Computed values

MgSnH3 (space group Cmcm) / DFT (PBEsol) / mean atomic volume: 12.0 A^3/atom
InGaAsP (space group Pmn2_1) / PET-OMat-S (machine-learned potential) / mean atomic volume: 25.1 A^3/atom
cubic HfO2 / r2SCAN meta-GGA (remark: doubtful) / mean atomic volume: 10.6 A^3/atom [experiment: volume = 11.15 Å³/atom (diffraction)]
NbW3 (space group Ama2) / PET-MAD-S 1.6 (machine-learned potential) / mean atomic volume: 16.7 A^3/atom
GeSi4C (space group Imm2) / PET-OMat-S (machine-learned potential) / mean atomic volume: 17.3 A^3/atom
KCdSb (space group P4/nmm), +1% biaxial strain in the (001) plane / WC / mean atomic volume: 31.6 A^3/atom
RbZrFeAs2 (space group I-4m2), spins alternating (110) planes / DFT (PBEsol) / mean atomic volume: 25.1 A^3/atom
Fe3Co3Ni4 (space group P4mm) / MACE-MPA-0 (machine-learned potential) / mean atomic volume: 11.2 A^3/atom
MgCu2SnTe4 (space group I-4), -1% uniaxial strain along [001] / DFT (PBEsol) / mean atomic volume: 29.2 A^3/atom
Ag3Cu3Sn2 (space group R3m) / PET-OMat-S (machine-learned potential) / mean atomic volume: 17.2 A^3/atom
Ti7NiSi8 (space group Cm) / DFT (PBE) / mean atomic volume: 14.7 A^3/atom
Li2PdIn (space group F-43m), at 5 GPa / DFT (PBE) / mean atomic volume: 15.5 A^3/atom
W3NbS5Se3 (space group P3m1) / optB88-vdW / mean atomic volume: 19.9 A^3/atom
AlB5As6 (space group P-62m) / GFN1-xTB (tight binding) (remark: doubtful: it relaxed to a cell whose proportions differ from the given one's by over 8%) / mean atomic volume: 17.8 A^3/atom
BaMn2B2O6 (space group I4/mcm) / PBE+U / mean atomic volume: 14.8 A^3/atom
PtCuAl (space group P3m1) / EAM (force field) (remark: doubtful: it relaxed to a cell whose proportions differ from the given one's by over 8%) / mean atomic volume: 14.0 A^3/atom
ordered In0.625Ga0.375 (space group Pmmm) / DFT (PBEsol) / mean atomic volume: 22.7 A^3/atom
L12-ordered PtFe3 / SevenNet-0 (machine-learned potential) / mean atomic volume: 13.1 A^3/atom [experiment: volume = 12.97 Å³/atom (diffraction)]
Ba2ReCrO6 (space group I4/mmm) / PBE+U / mean atomic volume: 13.2 A^3/atom
ZrPtS4 (space group P2/m) / PBE+D3(BJ) / mean atomic volume: 19.7 A^3/atom
TlLaMoO5 (space group P4/nmm), at 3 GPa / DFT (PBEsol) / mean atomic volume: 15.9 A^3/atom
LaLuAl2O6 (space group R32), +2% uniaxial strain along [0001] / DFT (PBEsol) / mean atomic volume: 10.5 A^3/atom
Al2PN (space group P-4m2) / r2SCAN meta-GGA / mean atomic volume: 14.8 A^3/atom
AsSbSTe2 (space group R3m) / PBE+D3(BJ) / mean atomic volume: 26.5 A^3/atom
Cd2SSe (space group Pmn21) / DFT (PBEsol) / mean atomic volume: 26.5 A^3/atom
TaZr2N3 (space group I4/mmm), +4.5% uniaxial strain along [100] / PET-MAD-S 1.6 (machine-learned potential) / mean atomic volume: 11.8 A^3/atom
Na2TlScBr6 (space group Fm-3m), at 8 GPa / DFT (PBEsol) / mean atomic volume: 28.9 A^3/atom
Y3Sc2InAs6 (space group P3m1) / PET-OMAD-S (machine-learned potential) / mean atomic volume: 22.3 A^3/atom
SnMoS3Se (space group P3m1) / PBE+D3(BJ) / mean atomic volume: 20.0 A^3/atom
YScN2 (space group R-3m) / PET-MAD-S 1.6 (machine-learned potential) / mean atomic volume: 13.0 A^3/atom
Al2B2N3P (space group Pmm2) / PBE+D3 / mean atomic volume: 13.6 A^3/atom
In3Ga2AlP6 (space group Cm) / DFT (PBE) / mean atomic volume: 23.5 A^3/atom